α-GeSe in Pnma, nanosheet, 3 layers; r2SCAN meta-GGA; VBM depth below vacuum: 4.72 eV; vs measured: GeSe (orthorhombic layered, Pnma): ionisation energy = 5.48 eV (XPS)
TiRuO₄ in Cmmm; r2SCAN meta-GGA; net magnetic moment μ: 0.33 μB per atom
Fe3Co2Ni in P4/mmm; DFT (PBE); electronic DOS in a window of about ±0.4 eV centered on the Fermi energy: 1.000 states/eV per atom; spin polarization around the Fermi energy: -68.74 %; maximum spin magnetic moment on a single atom: 2.776 μB
fluorite-type PtAl2 in Fm-3m, Ga substituting for Al, 1 in 16; DFT (PBE); electronic DOS in a window of about ±0.4 eV centered on the Fermi energy: 0.388 states/eV per atom